First-principles data

Q: What does DFT-PBE give for Si8C5N4 (P31m)?
A: The theoretical min. direct gap is 2.27 eV.

Task: estimate the r²SCAN+rVV10 result for ScSeI (Pmmn, orthorhombic).
Answer: theoretical min. direct gap 1.75 eV

Task: estimate the DFT-HSE06 result for CaUO4 (calcium monouranate) (R-3m, rhombohedral).
Answer: theoretical min. direct gap 4.16 eV

Task: estimate the r²SCAN+rVV10 result for Si5As3H (P21/m).
Answer: theoretical min. direct gap 1.30 eV

Task: estimate the DFT-HSE06 result for Cs2TlAsBr6 (Fm-3m, cubic).
Answer: theoretical min. direct gap 1.52 eV

Q: What does DFT-PBE give for KNaSeO3 (P6_3, hexagonal)?
A: The theoretical min. direct gap is 4.76 eV.

Task: estimate the DFT-r2SCAN result for Zn3FeN3 (Pm, monoclinic).
Answer: theoretical min. direct gap 0.67 eV

Q: What does DFT-HSE06 give for Cs2AgAuCl6 (C222_1, orthorhombic)?
A: The theoretical min. direct gap is 2.93 eV.

Q: What does DFT-HSE06 give for RbBiF6 (rubidium hexafluorobismuthate) (R-3, rhombohedral)?
A: The theoretical min. direct gap is 5.43 eV.

Task: estimate the DFT-HSE06 result for Ca2TiF6 (P-3m1, trigonal).
Answer: theoretical min. direct gap 3.38 eV

Task: estimate the DFT-HSE06 result for DyB3O6 (dysprosium metaborate) (P2_1/c, monoclinic) (remark: 4f levels left out).
Answer: theoretical min. direct gap 6.66 eV

As measured, PbMoO4 (I41/a) has a density of 6.92 g/cm³ (wulfenite, 298 K).
Q: What does HSEsol give for wulfenite (lead(II) molybdate)?
A: The theoretical min. direct gap is 3.89 eV, the density is 6.98 g/cm3 and the energy relative to competing phases is -77 meV/atom.

Q: What does DFT-r2SCAN give for Al2Ti2O7 (C2/m, monoclinic)?
A: The theoretical min. direct gap is 2.42 eV.

Q: What does DFT-HSE06 give for Be2HBO3F2 (P1)?
A: The theoretical min. direct gap is 8.06 eV.

Q: What does r²SCAN+rVV10 give for Ta3SI6Br (P3m1, trigonal)?
A: The theoretical min. direct gap is 0.73 eV.

Task: estimate the r²SCANh result for RbSb(AsO4)2 (P-3, trigonal).
Answer: theoretical min. direct gap 4.50 eV, theoretical band-gap energy (incl. SOC) 4.32 eV, density 4.19 g/cm3 and energy relative to competing phases -12 meV/atom

Q: What does r²SCAN+U+rVV10 give for ordered W0.5Mo0.5Cl3 (F222, orthorhombic)?
A: The theoretical min. direct gap is 3.33 eV.

Task: estimate the DFT-HSE06 result for RbTl2IBr2 (P-3m1, trigonal).
Answer: theoretical min. direct gap 3.35 eV

Q: What does DFT-HSE06 give for Ag5Cl7 (P1, triclinic)?
A: The theoretical min. direct gap is 0.74 eV and the density is 4.30 g/cm3.

Q: What does DFT-HSE06 give for ZnAl2Te4 (Pc)?
A: The theoretical min. direct gap is 2.50 eV.

Task: estimate the DFT-HSE06 result for NaSmO2 (I4_1/amd, tetragonal) (remark: 4f levels left out).
Answer: theoretical min. direct gap 5.37 eV

Q: What does DFT-HSE06 give for Cs2GeF6 (caesium hexafluorogermanate) (Fm-3m, cubic)?
A: The theoretical min. direct gap is 8.71 eV.

Q: What does r²SCANh give for ZnBe3Se4 (I-42m, tetragonal)?
A: The theoretical min. direct gap is 3.67 eV, the density is 4.60 g/cm3 and the energy relative to competing phases is 16 meV/atom.

Q: What does DFT-HSE06 give for HgAu2SnTe4 (Pc, monoclinic)?
A: The theoretical min. direct gap is 1.56 eV.

Task: estimate the DFT-HSE06 result for KBr·2H2O (I-42d, tetragonal).
Answer: theoretical min. direct gap 5.69 eV

When Lu2O3 (cubic, Ia-3) is measured, the band gap is 5.8 eV.
Q: What does r²SCAN+rVV10 give for B-type lutetium(III) oxide?
A: The theoretical min. direct gap is 4.54 eV.

Measurements on SnI2 (layered 2H-PbI2 type (1T) monolayer, P-3m1) find a band gap of 2.9 eV (monolayer, film, scanning tunnelling spectroscopy).
Task: estimate the DFT-HSE06 result for SnI2 (tin diiodide) (Pnma, orthorhombic).
Answer: theoretical min. direct gap 2.83 eV

Q: What does DFT-PBE give for TlLu2S2I3 (Imm2, orthorhombic)?
A: The theoretical min. direct gap is 1.62 eV.

Task: estimate the DFT-HSE06 result for Pb(AsF6)F (P-1, triclinic).
Answer: theoretical min. direct gap 6.18 eV

Q: What does HSEsol give for BiTh3Se4Cl (Pm, monoclinic)?
A: The theoretical min. direct gap is 0.73 eV and the density is 8.84 g/cm3.

Task: estimate the DFT-HSE06 result for Cs2BaF4 (Pbam, orthorhombic).
Answer: theoretical min. direct gap 7.36 eV, density 4.31 g/cm3 and energy relative to competing phases 28 meV/atom

Task: estimate the DFT-HSE06 result for CsClF2 (I4/mcm, tetragonal).
Answer: theoretical min. direct gap 5.45 eV